{"compound": "Ag3Co", "space_group": "Pmm2", "method": "EAM (force field)", "remark": "without LO-TO splitting", "highest Γ-point phonon frequency [cm⁻¹]": 197}
{"compound": "Hf3SnC2Ge2", "space_group": "P3m1", "method": "PW91", "remark": "doubtful: it includes the strain energy of another functional's geometry", "heat of formation [eV/atom]": -0.08}
{"compound": "NbVCN", "space_group": "P3m1", "method": "PET-OMat-S (machine-learned potential)", "G_Hill [GPa]": 130.6, "modulus of elasticity (Hill average) [GPa]": 340.6, "single-crystal elastic constant C11 [GPa]": 495.8, "single-crystal elastic constant C12 [GPa]": 181.0, "single-crystal elastic constant C13 [GPa]": 180.3, "single-crystal elastic constant C33 [GPa]": 540.3}
{"compound": "ordered Ga0.2Al0.8As", "space_group": "Cm", "system": "-3% uniaxial deformation along [001]", "method": "GGA-PBEsol", "volume [Å³/atom]": 22.6}
{"compound": "Si2GeC", "space_group": "Cm", "system": "+1% uniaxial deformation along [010]", "method": "GGA-PBEsol", "largest C–ligand distance in the first coordination shell [Å]": 2.041, "average strain perpendicular to the loading direction [%]": -0.309}
{"compound": "Co3Mg2LiO8", "space_group": "R3m", "method": "LAK", "remark": "doubtful", "DOS within ~0.4 eV of EF [states/eV per atom]": 0.529, "spin polarisation in the vicinity of the Fermi level [%]": 14.20}
{"compound": "Fe2O3", "space_group": "R-3c", "system": "(10-10)-plane biaxial strain: +1.5%, cell clamped out of plane", "method": "rigid-ion Morse (force field)", "energy difference ΔE with respect to the unstrained lattice [meV per atom]": 6.784, "avg. in-plane stress (+ = tension) [GPa]": 7.369}
{"compound": "cubic perovskite RuBaO3", "system": "at 2 gigapascals", "method": "GGA-PBEsol", "DOS within ~0.2 eV of EF [states/eV per atom]": 0.713, "spin polarisation in the vicinity of the Fermi level [%]": 3.16, "max. atomic spin moment ms [Bohr magnetons]": 0.563}
{"compound": "Sc2InAlN4", "space_group": "P2/m", "system": "-0.5% biaxial strain in the (001) plane", "method": "DFT-LDA", "calculated Eg [eV]": 1.26}
{"compound": "wurtzite MgSe", "system": "+1.8% shear, axes [0001] and [11-20]", "method": "GW (G0W0@PBE)", "calculated Eg [eV]": 4.13, "expt.": "unstrained MgSe (zinc blende, F-43m): band gap = 4.05 eV (300 K)"}
{"compound": "cubic SrF2", "space_group": "Fm-3m", "method": "revPBE", "electron effective mass [m_0]": 0.52}
{"compound": "Bi2Te3", "system": "sheet", "method": "GGA-PBE", "IP [eV]": 5.43}
{"compound": "Ni", "space_group": "Fm-3m", "system": "under biaxial strain of +1.5% in the (111) plane", "method": "GGA-PBEsol", "DOS within ~0.2 eV of EF [states/eV per atom]": 1.693, "average band velocity magnitude at EF [10⁵ m/s]": 2.797, "spin polarisation in the vicinity of the Fermi level [%]": -79.61, "max. atomic spin moment ms [Bohr magnetons]": 0.620, "energy difference ΔE with respect to the unstrained lattice [meV per atom]": 6.169, "avg. in-plane stress (+ = tension) [GPa]": 6.380, "expt.": "unstrained Ni (Fm-3m): ordered moment = 0.62 μB (for Ni, neutron scattering)"}
{"compound": "GeBi2Te4", "space_group": "R3m", "system": "under biaxial strain of +3% in the (0001) plane", "method": "DFT-LDA", "energy difference ΔE with respect to the unstrained lattice [meV per atom]": 12.09, "avg. in-plane stress (+ = tension) [GPa]": 2.048}
{"compound": "WS2", "space_group": "P63/mmc", "system": "+4.5% biaxial strain in the (0001) plane", "method": "PBE+D3(BJ)", "relative change in the (0001) interplanar spacing [%]": -1.372}
{"compound": "VGeSi", "space_group": "Fdd2", "method": "GGA-PBEsol", "volume [Å³/atom]": 13.4}
{"compound": "Ge3C5", "space_group": "P-43m", "method": "GGA-PBEsol", "directionally averaged hole effective mass (harmonic mean) [m_0]": 0.541, "G_Hill [GPa]": 182.4, "modulus of elasticity (Hill average) [GPa]": 429.4, "single-crystal elastic constant C11 [GPa]": 405.4, "single-crystal elastic constant C12 [GPa]": 129.3}
{"compound": "tetragonal perovskite TiBaO3", "system": "under biaxial strain of +2% in the (001) plane", "method": "PET-OMat-S (machine-learned potential)", "volume [Å³/atom]": 13.6, "expt.": "unstrained TiBaO3 (P4mm): volume = 12.85 Å³/atom (diffraction)"}
{"compound": "ordered Hg0.5Zn0.5S", "space_group": "P3m1", "system": "under biaxial strain of -1.2% in the (0001) plane", "method": "PBE+U", "energy difference ΔE with respect to the unstrained lattice [meV per atom]": 2.290, "avg. in-plane stress (+ = tension) [GPa]": -1.190}
{"compound": "chalcopyrite GaCuS2", "system": "under biaxial strain of +2.4% in the (100) plane", "method": "GGA-PBEsol", "calculated Eg [eV]": 0.62, "expt.": "unstrained GaCuS2 (chalcopyrite, I-42d): band gap = 2.53 eV (298 K, direct)"}
{"compound": "ordered Si0.375Ge0.625", "space_group": "P-43m", "method": "rSCAN", "volume [Å³/atom]": 21.7}
{"compound": "TiSnPb2O6", "space_group": "Amm2", "method": "GGA-PBE", "electron effective mass [m_0]": 0.43}
{"compound": "TiSnPbSrO6", "space_group": "I-4", "method": "DFT-LDA", "volume [Å³/atom]": 12.2}
{"compound": "ordered LiTa0.5Nb0.5O3", "space_group": "R-3", "system": "under biaxial strain of +1% in the (10-10) plane", "method": "GGA-PBE", "calculated Eg [eV]": 2.73}